{"compound": "rhombohedral HgGaSbTe", "space_group": "#160", "method": "HISS+SOC", "remark": "doubtful: so small a gap may close between the k-points", "theoretical band gap [eV]": 0.09}
{"compound": "orthorhombic Ti3Co2IrAl6", "space_group": "#65", "method": "hybrid DFT (HSE06)", "theoretical band gap [eV]": 0.00}
{"compound": "cubic YAlF6", "space_group": "#225", "method": "DD-RSH-CAM", "theoretical band gap [eV]": 14.50}
{"compound": "Nb10CoRh", "space_group": "C2/m", "system": "+3% biaxial strain in the (100) plane", "method": "WC", "theoretical band gap [eV]": 0.00}
{"compound": "pyrochlore indium digermanate", "method": "DFT (LDA)", "theoretical band gap [eV]": 1.35, "measured": "In2Ge2O7 (C2/m): band gap 4.43 eV"}
{"compound": "rhombohedral CaCdO2", "space_group": "#166", "method": "hybrid DFT (HSE06)", "theoretical band gap [eV]": 3.30, "measured": "Cd0.5Ca0.5O (alloy, Fm-3m): optical gap 2.83 eV"}
{"compound": "orthorhombic MgHfPd2", "space_group": "#65", "method": "r²SCAN+rVV10", "theoretical band gap [eV]": 0.00}
{"compound": "orthorhombic BeSiN2", "space_group": "Pna21", "system": "+1.6% biaxial strain in the (001) plane", "method": "evGW0@r²SCAN", "theoretical band gap [eV]": 7.07}
{"compound": "tetragonal MgCdSi2P4", "space_group": "#82", "system": "+2.4% equibiaxial strain in (001)", "method": "HISS", "theoretical band gap [eV]": 2.16}
{"compound": "cubic Ga3Ge", "space_group": "#225", "method": "HSE03", "theoretical band gap [eV]": 0.00}
{"compound": "cubic ErMnCo4", "space_group": "#216", "method": "PBEsol+DMFT", "remark": "4f levels left out", "theoretical band gap [eV]": 0.00}
{"compound": "rhombohedral MgHfN2", "space_group": "#166", "system": "under an applied pressure of 5 GPa", "method": "hybrid DFT (HSE06)", "theoretical band gap [eV]": 2.19}